First-principles data

MgHg3STe3 (Pmm2) | PET-OMAD-S (machine-learned potential) | bulk modulus 42 GPa
Cu$_{8}$Sn$_{3}$ (C2/m, no. 12) | DFT (PBEsol) | bulk modulus 121 GPa
cubic cadmium(II) selenide (F$\bar{4}$3m, no. 216) | DFT (PBEsol) | bulk modulus 52 GPa; vs measured: CdSe (wurtzite, P63mc): bulk modulus = 53 GPa
Ir$_{2}$PtNi (Pmm2, no. 25) | MACE-MPA-0 (machine-learned potential) | bulk modulus 300 GPa